Formula  Symmetry  Case  Method  Remark  Result  observed
Nb2TiVS8  Cm  +2% biaxial strain in the (001) plane  GGA-PBEsol  -  density of states within about 0.4 eV of the Fermi level 0.479 states/eV per atom; spin polarisation near the Fermi level 21.66 %; largest spin moment on one atom 0.878 μB; energy relative to the unstrained cell 8.402 meV/atom; mean in-plane stress, positive in tension 3.133 GPa  -
PbCl2  Fm-3m  uniaxial strain ∥ [110]: +1.5%  GGA-PBE  -  volume 29 Å³/atom  unstrained PbCl2 (Pnma): volume = 25.91 Å³/atom (diffraction)
MnCa3O4  P4/mmm  -  GGA-PBEsol  not the ground state  density 3.869 g/cm³; mean distance to the nearest neighbour 2.250 Å; lattice constant a 3.328 Å; lattice constant c 9.268 Å; mean distance from the Mn site to its 6 nearest neighbours 2.304 Å  -
SnSi4CGe4  R3m  -  PET-MAD-S 1.6 (machine-learned potential)  -  lowest optical phonon at the zone centre (negative if imaginary) 40.11 cm⁻¹  -